Compound, Symmetry, System, Theory, Remark, Result, experiment
rocksalt cadmium sulfide, "Fm-3m, No. 225", -, PBEsol, doubtful: it includes the strain energy of another functional's geometry, energy relative to the zinc blende structure 79.64 meV/atom, -
Ga4PAs3, "Pc, No. 7", +3% (010) biaxial strain, PBE0, -, calculated band gap 1.80 eV, "Ga4PAs3 (alloy, F-43m): band gap 1.72 eV (film, photoluminescence)"
Ta2SnMgO8, "Amm2, No. 38", -, r2SCAN, -, mean electron effective mass 1.08 m_e, -
TaZr2HfN4, "P4mm, No. 99", -, MACE-MPA-0 (machine-learned potential), -, formation energy -1.56 eV/atom, -
Ti3MnNaO8, "Cm, No. 8", -, PBE+U, -, net magnetic moment 0.31 μB/atom, -
Re2O4Cl5, "P1, No. 1", -, rev-vdW-DF2, -, largest spin moment on one atom 0.707 μB, -
FeCrBP, "Pmn21, No. 31", -, r2SCAN, doubtful: it includes the strain energy of another functional's geometry, formation energy -0.07 eV/atom, -
VTaO5, "P2/m, No. 10", at 2.5 GPa, PBEsol, -, volume 12.2 Å³/atom, VTaO5 (Pnma) at ambient pressure: volume 16.19 Å³/atom (diffraction)
Li2SbNbO6, "R3, No. 146", -, PBE, -, volume 10.7 Å³/atom, -
GaIn2PAs2, "Cm, No. 8", +2% (001) biaxial strain, PBEsol, -, volume 25.9 Å³/atom, -
TiWCSi, "R3m, No. 160", -, PET-OMAD-S (machine-learned potential), -, lowest optical phonon at the zone centre (negative if imaginary) 139.1 cm⁻¹, -
WHfO5, "I4mm, No. 107", -, PBE, doubtful, mean electron effective mass 0.46 m_e, -